r2SCAN+rVV10 gives CdMg2O3 [I4/mmm] a shear modulus μ of 88 GPa and an elastic modulus (E) of 222 GPa.
HSE06+D3 gives La5NO2S4 [P2_1/m] a computed band gap Eg of 2.6 eV.
HSE06 gives MgAl2S4 [Pnma] a computed band gap Eg of 4.1 eV. Experiment gives MgAl2S4 (Pnma) an optical gap of 4.33 eV (at 13 K, by optical absorption, on a single crystal).
r2SCAN+rVV10 gives Ba9CN10Nb2O [P-1] a total magnetic moment per atom of 0.0 Bohr magnetons per atom.
r²SCAN gives NdNi2Sb2 [P4/nmm] a volume per atom of 20 A^3/atom.
r²SCAN predicts that the (0 1 2) surface of CDyK2O7P [P2_1/m] has a surface energy of 0.4 J/m².
r²SCAN gives GeNiZr4 [I422] a bulk modulus B of 122 GPa.
linear response in r2SCAN predicts that Rh2Zn3 [I4/mmm] (spin-orbit: if heavy) has an electron-phonon coupling constant of 0.237.
r2SCAN+rVV10 gives LiSe4Zn3 [I-42m] a spin polarization of the current (negative for minority spin) of 0.00 %, an rms group velocity of electrons at the Fermi energy of 3.96 10⁵ m/s, a ħω_p (minimum over directions) of 2.88 eV, a bulk resistivity times mean free path, ρ0λ of 24.4 10⁻¹⁶ Ω m², a resistivity times electron mean free path along the axis where the product is smallest of 24.4 10⁻¹⁶ Ω m² and a ρλ along the worst axis of 24.5 10⁻¹⁶ Ω m².
r²SCAN predicts that B2CoTa [Pnma] has a shear modulus μ of 194 GPa and an elastic modulus (E) of 483 GPa.
r2SCAN+rVV10 gives Ag3SbSe4 [Pmn2_1] a D_calc of 6.04 g/cm³, an energy relative to competing phases of 46 meV/atom and a cohesive energy of 3.00 eV per atom.
the bands' velocities (r2SCAN, with PBEsol's spin-orbit correction) predicts that CuAl2-type NiTa2 (spin-orbit: if heavy) has a plasma frequency (r2SCAN, with any SOC correction) of 3.71 eV.